At the r2SCAN meta-GGA level, Mn3Au4In [I4/mmm] (remark: not the ground state) shows a density of states within about 0.2 eV of the Fermi level of 0.377 states/eV per atom, a spin polarisation near the Fermi level of -29.26 % and a largest spin moment on one atom of 4.184 μB.
According to DFT-LDA, Ti4CrN4 [I4/m] has a net magnetic moment of 0.00 μB/atom.
At the r2SCAN+D3(BJ) level, C16H6Cl2N4 [P2_1/c] (at 1.5 GPa) shows a volume of 10.2 Å³/atom. In the lab, C16H6Cl2N4 (P21/c) at ambient pressure shows a volume of 11.69 Å³/atom (296 K, diffraction).
At the HSE06 hybrid DFT level, YCuSnS3 [P21/m] (+3% biaxial strain in the (001) plane, other dimensions held) shows a calculated smallest direct gap of 2.270 eV, an energy relative to the unstrained cell of 11.58 meV/atom and a mean in-plane stress, positive in tension of 2.621 GPa.
At the r2SCAN meta-GGA level, Cu6Fe2SnS8 [P-4m2] (remark: not the ground state) shows a lattice constant a of 7.592 Å, a lattice constant c of 5.295 Å, a density of 4.723 g/cm³ and a mean distance to the nearest neighbour of 2.296 Å. In the lab, it shows a = 10.745 Å (mawsonite, tetragonal, larger tetragonal cell, c = 1071.1 pm) and a density of 4.66 g/cm³ (mawsonite).
At the MACE-MPA-0 (machine-learned potential) level, AgAuGa2S8 [P-1] shows a shear modulus (Hill average) of 17.25 GPa, a Young's modulus (Hill average) of 43.37 GPa, a Poisson's ratio (Hill average) of 0.257, a longitudinal speed of sound in a polycrystal of 3.319 km/s, a transverse speed of sound in a polycrystal of 1.898 km/s and an elastic Debye temperature of 230.3 K.
According to GGA-PBEsol, Pd2B [Pnnm] (+0.75% biaxial strain in the (001) plane) has a volume of 12.5 Å³/atom. As measured, unstrained Pd2B (Pnnm) has a volume of 12.47 Å³/atom (diffraction).
According to GGA-PBEsol, RuCo2CuAl4 [R-3m] has a formation energy of -0.51 eV/atom.